zircon-type ScPO4 [I41/amd] (+0.5% biaxial strain in the (001) plane) was studied in rSCAN (remark: doubtful), where its electron effective mass equals 4.59 m_e.

Within rev-vdW-DF2, niobium molybdenum sulfide (NbMoS$_{4}$) [P$\bar{6}$m2, No. 187] is found to have a density of electronic states g(E) within roughly 0.2 eV on either side of the Fermi level of 0.434 states/eV per atom.

Within DFT-PBEsol, zinc-blende GaP (remark: without LO-TO splitting) is found to have a highest Γ-point phonon frequency of 357 cm⁻¹. In experiments on it, the highest zone-centre phonon is 367 cm⁻¹ (zinc blende, Raman spectroscopy).

hafnium cobalt germanide (HfCo$_{6}$Ge$_{6}$) [P6/mmm, No. 191] (uniaxial strain ∥ [11$\bar{2}$0]: -2%) was studied in DFT-PBEsol, where its average lateral strain equals 0.461 %.

zinc-blende CdS (uniaxial strain ∥ [001]: -3%) was studied in DFT-PBEsol (remark: doubtful), where its mean electronic dielectric constant ε$_{∞}$ equals 6.488 and its n$_{avg}$ (long-wavelength limit, mean over directions) equals 2.547. In experiments on unstrained CdS (hawleyite, F-43m), the refractive index is 2.5 (at 589 nm). In experiments on unstrained CdS (zincblende, F-43m), the electronic permittivity is 5.27.

TiSiO$_{4}$ [Cmmm, No. 65] was studied in DFT (LDA), where its electron effective mass equals 0.81 m_e.

Within DFT-PBE, CdZnSi2O6 [R3] is found to have an E$_{form}$ of -1.99 eV atom⁻¹.

indium aluminum selenide (InAlSe$_{3}$) [P6$_{3}$/mmc, No. 194] (in the unit cell of YAlSe$_{3}$) was studied in DFT (LDA) (remark: doubtful), where its density of electronic states g(E) within roughly 0.2 eV on either side of the Fermi level equals 0.028 states/eV per atom.

rhodochrosite (MnCO3) [R-3c] was studied in DFT-PBE, where its largest local magnetic moment (spin contribution) equals 4.818 μ_B. As measured, MnCO3 (R-3c) has an ordered moment of 5 μB (calcite, for Mn).

Within HSE06@PBE, Ga4PAs3 [I-42m] is found to have a calculated lowest direct band-gap energy E$_{dir}$ of 1.212 eV. Experiment gives Ga4PAs3 (alloy, F-43m) a band gap of 1.72 eV (film, photoluminescence).

VO$_{2}$(B) (+6.75% [010]/[100] shear strain) was studied in DFT-PBE, where its density of electronic states g(E) within roughly 0.4 eV on either side of the Fermi level equals 0.421 states/eV per atom, its electron spin polarization in an energy window around E$_{F}$ equals 92.75 %, its largest local magnetic moment (spin contribution) equals 1.175 μ_B, its strain energy equals 9.082 meV per atom and its tangential stress equals 3.774 GPa.

Within DFT-r2SCAN, ordered CaZr$_{0.5}$Ti$_{0.5}$O$_{3}$ [P4/mmm, No. 123] (remark: without LO-TO splitting) is found to have a highest Γ-point phonon frequency of 830 cm⁻¹.

TiMoN2O2 [C2/m] was studied in PET-OMat-S (machine-learned potential), where its average volume per atom equals 12.8 Å3/atom.

CaCN$_{2}$ [R$\bar{3}$m, No. 166] ((0001) plane strained biaxially by +1%) was studied in PBE0@PBE, where its calculated lowest direct band-gap energy E$_{dir}$ equals 6.338 eV.

Within HSE06@PBE, ordered MoSe$_{0.25}$Te$_{1.75}$ [P3m1, No. 156] (uniaxial strain ∥ [1$\bar{1}$00]: -0.5%) is found to have a calculated lowest direct band-gap energy E$_{dir}$ of 1.127 eV.

ordered PbS$_{0.2}$Se$_{0.4}$Te$_{0.4}$ [Imm2, No. 44] was studied in DFT-PBEsol, where its average volume per atom equals 29.9 Å3/atom.

KCd$_{13}$ intermetallic [Fm$\bar{3}$c, No. 226] was studied in DFT-PBEsol, where its calculated band-gap energy equals 0.00 eV.

GdCoNi4 [Cmmm, #65] (uniaxially strained by +1% along [100]) was studied in WC, where its magnetic moment equals 1.61 μ_B/atom.

Within DFT (LDA), niobium titanium silicide (NbTiSi$_{2}$) [Cmmm, No. 65] (remark: doubtful: it includes the strain energy of another functional's geometry) is found to have an E$_{form}$ of -0.48 eV atom⁻¹.

Within DFT-PBEsol, Sr2In2GaPb [P3m1] is found to have a density of electronic states g(E) within roughly 0.2 eV on either side of the Fermi level of 0.538 states/eV per atom.

Within optB88-vdW, LaScHf2O7 [C2] is found to have a calculated band-gap energy of 4.18 eV.

Within PBE+D3(BJ), ordered GaSe$_{0.25}$S$_{0.75}$ [P3m1, No. 156] ((0001) plane strained biaxially by +0.75%) is found to have a lattice constant a of 3.676 Å, a lattice parameter c of 15.51 Å, a D$_{calc}$ of 4.152 g/cm³, an average nearest-neighbor distance of 2.394 Å, a smallest first-neighbour distance of sulfur of 2.373 Å and a maximum first-shell bond length around sulfur of 2.376 Å.

Within PET-MAD-S 1.6 (machine-learned potential), ordered Cd$_{0.5}$Hg$_{0.5}$Te [P3m1, No. 156] (ordering with P3m1 symmetry, 38% of pairs unlike) is found to have an E$_{form}$ of -0.39 eV atom⁻¹.

An ultrathin sheet of lead selenide (PbSe) was studied in DFT-PBE, where its ionization potential (IP) equals 4.50 eV.

indium aluminum carbide (InAl$_{3}$C$_{3}$) [P$\bar{6}$m2, No. 187] (uniaxial strain ∥ [1$\bar{1}$00]: +1.5%) was studied in DFT-PBE, where its density of electronic states g(E) within roughly 0.2 eV on either side of the Fermi level equals 0.259 states/eV per atom, its strain energy equals 1.358 meV per atom and its σ$_{uniaxial}$ (tensile > 0) equals 2.220 GPa.

Within DFT (LDA), CdPb$_{2}$SeTe$_{2}$ [P3m1, No. 156] (under an applied pressure of 3 GPa) is found to have a B$_{0}$ of 69 GPa.

Within PET-OMat-S (machine-learned potential), titanium manganese silicide (TiMnSi$_{2}$) [P2$_{1}$, No. 4] (remark: without LO-TO splitting) is found to have a highest Γ-point phonon frequency of 456 cm⁻¹.

Within DFT-PBEsol, Na$_{4}$GeO$_{4}$ [P$\bar{1}$, No. 2] is found to have a D$_{calc}$ of 3.105 g/cm³, an average nearest-neighbor distance of 2.020 Å, a lattice constant a of 5.680 Å, a lattice parameter b of 5.694 Å, a lattice parameter c of 8.598 Å and an average of the 4 shortest interatomic distances from the Ge site of 1.780 Å. As measured, it has a = 5.688, b = 5.701, c = 8.583 Å (single crystal, single-crystal X-ray diffraction, on the paper's own axes).

Within DFT (LDA), rock-salt SrS [Fm$\bar{3}$m, No. 225] is found to have an average volume per atom of 25.8 Å3/atom. In the lab, SrS (Fm-3m) shows a volume of 27.26 Å³/atom (diffraction).

ordered Hf$_{0.75}$Zr$_{0.25}$O$_{2}$ [I$\bar{4}$2m, No. 121] was studied in DFT-PBE (remark: doubtful), where its hole effective mass (harmonic mean over directions) equals 1.250 m_e.

NbW intermetallic [R$\bar{3}$m, No. 166] was studied in PET-OMAD-S (machine-learned potential), where its E$_{form}$ equals -0.02 eV atom⁻¹.

Within GFN1-xTB (tight binding), ordered Sn$_{0.75}$Ge$_{0.25}$ [P3m1, No. 156] is found to have an average volume per atom of 31.2 Å3/atom.